Calculated properties

LDA gives N-site O (O(N)) (site 1 of 4) in HfTi₃AlN₃ (space group P3̄m1, trigonal) (doped with 16.7% oxygen) a unit-cell edge length a of 2.979 Å, a c-axis length of 23.72 Å, an average distance from the dopant site to its 6 nearest neighbors of 2.206 Å and a volumetric strain based on volume per atom of -0.099 %.

GGA-PBEsol gives the (100) face of perovskite LaInO₃ (film 8.9 angstroms in thickness) a calculated lowest direct band-gap energy E_dir of 2.139 eV.

LDA gives the (110) face of CoNiIn₂ (space group P4/mmm, tetragonal) (film 8.6 angstroms in thickness) a surface formation energy of 1.29 J m-2.

GGA-PBEsol predicts that Ba2MoWO8 (space group I-4) has an E_form of -2.64 eV per atom.

GGA-PBE predicts that the (010) surface of ZrGeO4 (space group Cmmm) (10.0 Å film) (remark: doubtful: it includes the strain energy of another functional's geometry) has a surface formation energy of 1.11 J m-2.

GGA-PBEsol gives MgGeO₃ (space group C2/m, monoclinic) a mean atomic volume of 10.1 Å3/atom. Experiment gives MgGeO3 (C2/c) a volume of 10.88 Å³/atom (293 K, diffraction).

GGA-PBEsol gives the (311) face of NiCu₂ (space group Fm3̄m, cubic) (film 11.4 angstroms in thickness) a work function φ of 4.51 eV.

GGA-PBEsol gives the (100) face of tetragonal ZrO₂ (film 10.8 angstroms in thickness) a calculated lowest direct band-gap energy E_dir of 3.440 eV. Measurements on ZrO2 (tetragonal, P42/nmc) find a smallest direct gap of 5.87 eV (film, nanostructure, 5 nm layers in Al2O3 nanolaminate, Al2O3 absorption subtracted, optical transmission and reflection).